Computed values

Formula & Symmetry & Case & Functional & Remark & Result & expt. \\
\hline
Ti2Nb3N5 & P-6m2 & +1.6% biaxial strain in the (0001) plane, other dimensions held & DFT (LDA) & - & D(E) averaged from about 0.2 eV below to about 0.2 eV above E$_F$ 0.507 states/eV per atom; energy difference ΔE with respect to the unstrained lattice 11.85 meV per atom; mean in-plane stress σ$_∥$ (positive = tensile) 11.75 GPa & - \\
Zn2SbBr & R-3m & - & DFT (PBEsol) & - & D(E) averaged from about 0.2 eV below to about 0.2 eV above E$_F$ 0.270 states/eV per atom; Fermi-surface average of v$_F$ 7.789 10⁵ m/s & - \\
Pt$_3$Se$_4$Te$_2$ & No. 156 & ε$_{biax}$ = -1% in the (0001) plane & DFT (LDA) & - & D(E) averaged from about 0.2 eV below to about 0.2 eV above E$_F$ 0.349 states/eV per atom & - \\
body-centered cubic Li & - & - & DFT (r2SCAN) & - & D(E) averaged from about 0.2 eV below to about 0.2 eV above E$_F$ 0.447 states/eV per atom; Fermi-surface average of v$_F$ 9.120 10⁵ m/s; orientationally averaged unscreened plasma frequency 6.894 eV; mean ρ$_0$ × λ over crystal directions 9.685 10⁻¹⁶ Ω m² & plasma energy = 6.4 eV (Drude fit to optical data) \\
Zn$_2$CoTi & No. 123 & - & DFT (PBEsol) & - & D(E) averaged from about 0.2 eV below to about 0.2 eV above E$_F$ 0.935 states/eV per atom; Fermi-surface average of v$_F$ 2.888 10⁵ m/s & - \\
PbLi$_2$ & No. 225 & - & DFT (PBEsol) & doubtful & D(E) averaged from about 0.2 eV below to about 0.2 eV above E$_F$ 0.626 states/eV per atom & - \\
1T-NiTe$_2$ & - & - & DFT (r2SCAN) & - & D(E) averaged from about 0.2 eV below to about 0.2 eV above E$_F$ 0.509 states/eV per atom; Fermi-surface average of v$_F$ 5.801 10⁵ m/s & - \\
FeAlNi$_2$ & No. 123 & uniaxial strain ε = +1.5% along [001] & DFT (PBE) & - & D(E) averaged from about 0.2 eV below to about 0.2 eV above E$_F$ 0.773 states/eV per atom; Fermi-surface average of v$_F$ 3.192 10⁵ m/s; spin polarisation in the vicinity of the Fermi level -51.48 %; maximum local spin moment 2.761 μ_B; energy difference ΔE with respect to the unstrained lattice 0.528 meV per atom; uniaxial stress (tension positive) 0.987 GPa & - \\
NiCoSi$_4$ & No. 166 & uniaxial strain ε = -1.5% along [0001] & DFT (r2SCAN) & - & D(E) averaged from about 0.2 eV below to about 0.2 eV above E$_F$ 0.166 states/eV per atom & - \\
Al$_2$Ni$_3$Pt$_3$ & No. 47 & ε$_{biax}$ = +2.4% in the (001) plane & DFT (LDA) & - & D(E) averaged from about 0.2 eV below to about 0.2 eV above E$_F$ 0.902 states/eV per atom; spin polarisation in the vicinity of the Fermi level -28.63 %; maximum local spin moment 0.328 μ_B & - \\
Ni$_2$Ge & No. 194 & - & DFT (r2SCAN) & - & D(E) averaged from about 0.2 eV below to about 0.2 eV above E$_F$ 0.582 states/eV per atom & - \\
InPdK & No. 216 & under 4.5 GPa pressure & DFT (PBE) & - & D(E) averaged from about 0.2 eV below to about 0.2 eV above E$_F$ 0.504 states/eV per atom & - \\